Simulation summary

LaTe in Fm-3m, cubic, on the lattice of LaSe by AM05 => density of states within about 0.2 eV of the Fermi level 0.558 states/eV per atom, mean Fermi velocity 7.599 10⁵ m/s
Co3Ge2 in P-6m2, +1.5% uniaxial strain along [0001], other dimensions held by optB88-vdW => calculated band gap 0.00 eV
Au2AgGe in Amm2, orthorhombic by r2SCAN+rVV10 => calculated band gap 0.00 eV
LuScIn2N4 in Cm, monoclinic by LAK (remark: doubtful) => hole mass (harmonic mean over directions) 0.633 m_e
Al2SeS in P3m1, +1.6% biaxial strain in the (0001) plane by PET-MAD-S 1.6+D3(BJ) (machine-learned potential) => energy relative to the unstrained cell 5.147 meV/atom, mean in-plane stress, positive in tension 2.102 GPa
ScAlN2 in P4/mmm, -1.6% biaxial strain in the (110) plane by GGA-PBEsol => hole mass (harmonic mean over directions) 0.256 m_e, energy relative to the unstrained cell 8.155 meV/atom, mean in-plane stress, positive in tension -8.337 GPa
4H-ZnS in P6_3mc, hexagonal, -0.8% biaxial strain in the (0001) plane by GGA-PBEsol => lowest optical phonon at the zone centre (negative if imaginary) 47.26 cm⁻¹, mean electronic relative permittivity 6.032, long-wavelength refractive index (mean over directions) 2.456, birefringence (extraordinary less ordinary index) 0.027; vs lab value: unstrained ZnS (phase not stated): electronic permittivity = 5.13 (single crystal, square of refractive index extrapolated to long wavelength, prism refraction), refractive index = 2.4 (approximate); unstrained ZnS (wurtzite, P63mc): size of the birefringence = 0.004 (single crystal, at 1400 nm)
NbAg in Cmme, orthorhombic by GGA-PBEsol => formation energy 0.06 eV per atom
TiSiO4 in C2, monoclinic, +4.5% uniaxial strain along [001], other dimensions held by r2SCAN meta-GGA => energy relative to the unstrained cell 7.994 meV/atom, uniaxial stress, positive in tension 3.411 GPa
α-Sn in Fd-3m by GGA-PBE => volume 36.8 Å³ per atom; vs lab value: volume = 34.19 Å³/atom (diffraction)
Ta3VO10 in Pm, +1.5% biaxial strain in the (001) plane by r2SCAN meta-GGA => longest distance from O to its first shell of neighbours 2.166 Å, strain normal to the (001) plane -1.225 %
TaMoNbWN4 in Pmm2, orthorhombic, +4.5% shear strain between [100] and [010] by GGA-PBE => density of states within about 0.2 eV of the Fermi level 0.402 states/eV per atom, energy relative to the unstrained cell 11.01 meV/atom, shear stress 7.409 GPa
YNiSi3 in Cmmm, orthorhombic by GGA-PBE => lattice constant a 3.926 Å, lattice constant b 21.04 Å, lattice constant c 3.961 Å; vs lab value: a = 3.93, b = 21.021, c = 3.96 Å (single crystal, single-crystal X-ray diffraction, on the paper's own axes)
cubic SrCoO3 by vdW-DF-C09 => magnetic moment 0.49 μB per atom; vs lab value: saturation moment per atom = 0.5 μB (cubic perovskite)
3R-MoSSe in R3m, rhombohedral, -1% biaxial strain in the (0001) plane by PBE+D3(BJ) => strain normal to the (0001) plane 0.582 %
hcp Ni, +1.5% biaxial strain in the (0001) plane by PET-OMat-S (machine-learned potential) => lowest optical phonon at the zone centre (negative if imaginary) 134.3 cm⁻¹
LaScAl2O6 in R32, rhombohedral by HSE06 hybrid DFT => calculated smallest direct gap 5.610 eV
GeSi2 in P-3m1, -2% biaxial strain in the (0001) plane by DFT-LDA => calculated band gap 0.30 eV
ordered Mg0.25Zn0.75O in Pm, monoclinic, Pm order with 42% unlike pairs by rigid-ion Morse (force field) => volume 11.7 Å³ per atom
Pr4Ni7Si6 in Im-3m by GGA-PBE => formation energy -0.56 eV per atom
KCaHfNbO6 in F-43m, cubic by r2SCAN meta-GGA => electron effective mass 0.52 electron masses
GaB2N3 in P3m1 by MS2 (remark: doubtful: it includes the strain energy of another functional's geometry) => formation energy -0.53 eV per atom
Sc2LuAlO6 in R3, rhombohedral by GGA-PBE => formation energy -3.34 eV per atom
AlBiFe2O6 in R3, rhombohedral, +1.5% uniaxial strain along [0001] by GGA-PBEsol => mean transverse strain -0.390 %
Ge2Sc2Te5 in P-3m1, trigonal by DFT-LDA (remark: without LO-TO splitting) => highest zone-center phonon 248 cm⁻¹
WMoS3Se in P3m1, trigonal by DFT-LDA => calculated smallest direct gap 1.152 eV
elpasolite Na2LiAlH6, +1% uniaxial strain along [110] by GGA-PBEsol (remark: doubtful) => hole mass (harmonic mean over directions) 0.600 m_e
Cu3Al in P4/mmm, tetragonal by GGA-PBEsol => density of states within about 0.2 eV of the Fermi level 0.297 states/eV per atom, mean Fermi velocity 10.73 10⁵ m/s
In3GaSbAs3 in Pm, -2.25% biaxial strain in the (001) plane by GGA-PBE => longest distance from As to its first shell of neighbours 2.756 Å, strain normal to the (001) plane 1.623 %
Cd6SSe2Te3 in Cm, monoclinic, -1.5% biaxial strain in the (001) plane by HSE06@PBE => calculated smallest direct gap 0.926 eV
Ta2NbVO10 in Pmm2, orthorhombic by PET-OMat-S+D3(BJ) (machine-learned potential) (remark: without LO-TO splitting) => highest zone-center phonon 875 cm⁻¹
W2Mo5N7 in P-6m2, hexagonal, +3% biaxial strain in the (0001) plane, other dimensions held by GGA-PBEsol => density of states within about 0.4 eV of the Fermi level 0.600 states/eV per atom, energy relative to the unstrained cell 44.19 meV/atom, mean in-plane stress, positive in tension 22.24 GPa